Simulation summary

Formula  Space group  Case  Functional  Remark  Result  expt.
orthorhombic Sr$_{2}$P$_{2}$O$_{5}$  Immm  -  PBEsol  -  V/N 19.4 Å³/atom  -
triclinic Al$_{5}$Ir$_{2}$NiCo$_{2}$  P1  P1 order  MACE-MPA-0 (machine-learned potential)  -  V/N 12.7 Å³/atom  -
tetragonal Bi$_{4}$CaO$_{6}$Br$_{2}$  I4/mmm  -  rVV10  -  bulk modulus K 48 GPa  -
triclinic ZrSeTe  P$\bar{1}$  -  LDA  -  average DOS within approximately ±0.4 eV of the Fermi level 0.230 states/eV per atom  -
trigonal ZnHg$_{2}$Te$_{3}$  P$\bar{3}$m1  -  HISS  -  average DOS within approximately ±0.2 eV of the Fermi level 0.426 states/eV per atom  -
triclinic PdS$_{6}$Br$_{2}$  P$\bar{1}$  -0.5% uniaxial strain along [001]  r²SCAN+rVV10  -  V/N 23.6 Å³/atom  -
Pb2RuTaO6  P4/mmm  -1% biaxial strain in the (110) plane  PBEsol  -  average DOS within approximately ±0.2 eV of the Fermi level 0.316 states/eV per atom; spin polarization near the Fermi level -36.61 %; maximum spin magnetic moment on a single atom 0.538 μ_B; elastic strain energy 2.513 meV/atom; mean in-plane stress (negative in compression) -2.947 GPa  -
K3SbO4  P-43n  -4.5% biaxial strain in the (001) plane  r2SCAN  -  CBM effective mass 0.50 mₑ  -
monoclinic Al$_{2}$ZnAg$_{2}$S$_{5}$  Cm  -  PET-MAD-S 1.6 (machine-learned potential)  -  shear modulus (VRH average) 22.40 GPa; modulus of elasticity (Hill average) 60.35 GPa; Poisson's ratio (Hill) 0.347; polycrystalline longitudinal sound velocity 4.931 km s⁻¹; v$_{t}$ (polycrystal) 2.385 km s⁻¹; Θ$_{D}$ (elastic) 289.8 K  -
orthorhombic Pd$_{3}$V  Fmmm  +2% biaxial strain in the (001) plane, other dimensions held  PBEsol  doubtful  elastic strain energy 15.15 meV/atom  -
cubic BaKSb  F$\bar{4}$3m  -  PBEsol  -  formation energy from the elements -0.76 eV atom⁻¹  -
orthorhombic Al$_{4}$PtNiCo$_{2}$  Pmm2  -  PBEsol  -  ρ 8.126 g/cm^3; average distance from each atom to its closest neighbor 2.471 angstrom; a-axis lattice constant 2.966 angstrom; cell parameter along the b axis 4.071 angstrom; lattice parameter c 8.116 angstrom; mean bond length between the Pt site and its 14 nearest neighbours 2.712 angstrom  -
CaCdC2O6  R-3  on the lattice of CaMgC2O6  r2SCAN  -  hole eff. mass (directional harmonic avg.) 1.739 mₑ  -
tetragonal SnNiY$_{2}$O$_{6}$  P4/mmm  -  revTPSS  -  average DOS within approximately ±0.2 eV of the Fermi level 0.122 states/eV per atom; spin polarization near the Fermi level -9.61 %  -
tetragonal GeTa$_{2}$C$_{2}$Sn  I$\bar{4}$m2  -  PET-MAD-S 1.6 (machine-learned potential)  doubtful: it relaxed to a cell whose proportions differ from the given one's by over 8%  wavenumber of the lowest-lying optical phonon at the Brillouin zone centre (negative if imaginary) 19.48 1/cm  -
Bi2TeO6  Aea2  -  HSE06  -  calculated E$_{g}$^dir 2.783 eV  -
AgHg2InSe4  C2  -  GAM  -  energy relative to the I$\bar{4}$2m ordering 3.239 meV/atom  -
cubic Rb$_{2}$SiH$_{6}$  Fm$\bar{3}$m  -2% biaxial strain in the (111) plane  r²SCAN0  -  V/N 14.3 Å³/atom  -
RuCo6Ni  P4/mmm  -  PBEsol  -  V/N 10.7 Å³/atom  -
monoclinic Sn$_{5}$SiC$_{4}$  Cm  -  LAK  -  average DOS within approximately ±0.2 eV of the Fermi level 0.304 states/eV per atom  -
rhombohedral TmLiS$_{2}$  R$\bar{3}$m  -  PBEsol  -  magnetic moment 0.48 μ_B/atom  -
orthorhombic PbZn$_{5}$Sc$_{2}$  Amm2  -  MACE-MPA-0 (machine-learned potential)  doubtful: it relaxed to a cell whose proportions differ from the given one's by over 8%  formation energy from the elements -0.23 eV atom⁻¹  -
PdNiSn  P4/nmm  -  r2SCAN  -  V/N 15.9 Å³/atom  -
orthorhombic HfSiCSn  Pmm2  -  PBEsol  -  V/N 18.4 Å³/atom  -
rhombohedral SnPbO$_{3}$  R$\bar{3}$  -  r²SCAN+rVV10  -  V/N 16.3 Å³/atom  SnPbO3 (Fd-3m): volume 15.39 Å³/atom (diffraction)
Fe3Co4Ge  P4/mmm  -  LDA (VWN)  -  average DOS within approximately ±0.2 eV of the Fermi level 0.914 states/eV per atom; spin polarization near the Fermi level -57.05 %; maximum spin magnetic moment on a single atom 2.714 μ_B  -
tetragonal Hf$_{3}$SrBa$_{2}$O$_{9}$  P4/mmm  at 4.5 GPa  r2SCAN  -  dilatation ΔV/V -2.381 %  -
monoclinic In$_{4}$Se$_{5}$S$_{3}$  Cm  Cm order with 44% unlike pairs  MACE-MPA-0+D3(BJ) (machine-learned potential)  -  V/N 24.6 Å³/atom  -
tetragonal Sn$_{3}$GaMg$_{4}$Ba$_{2}$  P$\bar{4}$m2  -  LDA  -  average DOS within approximately ±0.2 eV of the Fermi level 0.390 states/eV per atom  -
tetragonal Ga$_{2}$Ir$_{2}$Fe$_{2}$TiZr  P$\bar{4}$m2  -  PBEsol  -  average DOS within approximately ±0.2 eV of the Fermi level 0.189 states/eV per atom  -
tetragonal FeCsSb  P4/nmm  -  mBEEF  -  average DOS within approximately ±0.2 eV of the Fermi level 0.658 states/eV per atom; maximum spin magnetic moment on a single atom 2.932 μ_B  -
hexagonal MoSTe  P$\bar{6}$m2  -  r²SCAN+rVV10  -  V/N 21.6 Å³/atom  -